Measurements on Mg6Cu16Si7 (Fm-3m) find a volume of 13.63 Å³/atom (diffraction).
Task: estimate the r²SCAN result for cubic Mg6Cu16Si7 (Fm-3m).
Answer: volume 13.4 Å³/atom

In the lab, the (110) surface of AlSb (F-43m) shows an ionisation energy of 5.22 eV ((110) face).
Task: estimate the r²SCAN result for a zinc-blende aluminium antimonide(1 1 0) slab.
Answer: ionization energy 5.08 eV

Task: estimate the G0W0@r2SCAN result for rhombohedral NiGeO3 (R-3) (start: r²SCAN).
Answer: band gap by G0W0 from r2SCAN 4.24 eV, least direct gap within one spin by G0W0 from r2SCAN 4.26 eV, splitting of the conduction edge between the spins by G0W0 from r2SCAN 0.00 eV and splitting of the valence edge between the spins by G0W0 from r2SCAN 0.00 eV

Q: What does HSEsol give for ZnBeTe2 (I-42d) (remark: without LO-TO splitting)?
A: The top optical phonon is 487 cm-1.

Task: estimate the r²SCAN result for a Heusler Fe2TiSi(1 1 1) slab (nonmagnetic calculation) (remark: may be polar).
Answer: surface energy 3.51 J/m2

Q: What does Boltzmann equation in r2SCAN, with Al's mass set to 69.7 give for monoclinic Al2Si2O7 (P2_1/c) (temperature: 300, grain: 20, mass of: Al, mass: 69.7)?
A: The share of the lattice thermal conductivity that is tunnelling between modes at 300 K by the Boltzmann equation in r2SCAN, with one element's mass changed is 2.24 %, the share of the heat-carrying phonons' scattering that is by four-phonon collisions at 300 K by the Boltzmann equation in r2SCAN, with one element's mass changed is 5.9 %, the free path beyond which half of the heat is carried at 300 K by the Boltzmann equation in r2SCAN, with one element's mass changed is 113.4 nm, the lattice thermal conductivity along a at 300 K by the Boltzmann equation in r2SCAN, with one element's mass changed is 16.68 W/(m K), the lattice thermal conductivity along b at 300 K by the Boltzmann equation in r2SCAN, with one element's mass changed is 15.87 W/(m K) and the lattice thermal conductivity along c at 300 K by the Boltzmann equation in r2SCAN, with one element's mass changed is 15.37 W/(m K).

Task: estimate the Boltzmann equation in r2SCAN+rVV10 result for SrSbBr (C2/m) (temperature: 300) (remark: without scattering by electrons; metallic, and in good metals electrons carry most of the heat; the lattice part leaves out scattering by electrons, so may be too high).
Answer: mean lattice thermal conductivity at 300 K by the Boltzmann equation in r2SCAN 2.37 W/(m K), lattice thermal conductivity in r2SCAN with dispersion forces at 300 K in the worst direction 1.41 W/(m K) and ratio of the lattice thermal conductivity in r2SCAN with dispersion forces at 300 K in the best direction to that in the worst 2.25

Q: What does HSE06 give for tetragonal DyPaO4 (P4/mmm)?
A: The volume is 12.7 Å³/atom.